formula & space group & case & experiment & theory & remark & result \\
\hline
PbGeSSe & Pmn21 & (100) surface, 8.0 Å film & - & revPBE & doubtful: it includes the strain energy of another functional's geometry & surface energy 0.08 J/m2 \\
Sc$_2$Ni$_2$Sn intermetallic & P4/mbm, #127 & (100) surface plane, slab thickness = 7.1 Å & - & PET-OMat-S (machine-learned potential) & - & surface energy 1.33 J/m2 \\
tin dioxide & P6$_2$22, #180 & - & SnO2 (P42/mnm): volume 11.92 Å³/atom (diffraction) & GGA-PBE & - & volume 23.3 Å³/atom \\
Li$_3$Mg$_5$ intermetallic & Im$\bar{3}$m, #229 & - & - & GGA-PBEsol & - & density of states within about 0.4 eV of the Fermi level 0.352 states/eV per atom; highest zone-centre vibration of the computed cell 314.8 cm⁻¹; energy of mixing from Li and Mg in the Im-3m structure -63.33 meV/atom \\
InGaAsN & Pmc2$_1$, #26 & - & - & revPBE & doubtful: it includes the strain energy of another functional's geometry & energy of mixing from InGaN2 and InGaAs2 in the Pmc21 structure 107.7 meV/atom \\
InBSb$_2$(11$\bar{2}$0) slab & P3m1, #156 & slab thickness = 4.0 Å & - & LDA & - & ionization energy 4.96 eV \\
B11 TiAg & P4/nmm & - & formation enthalpy -3.199 kJ/mol (powder, direct synthesis calorimetry) & GGA-PBE & doubtful: it includes the strain energy of another functional's geometry & energy of formation -0.05 eV/atom \\
ordered Cd$_{0.5}$Hg$_{0.5}$S$_{0.5}$Se$_{0.5}$(11$\bar{2}$0) slab & R3m, #160 & slab thickness = 4.3 Å & - & GGA-PBE & - & surface energy 0.16 J/m2 \\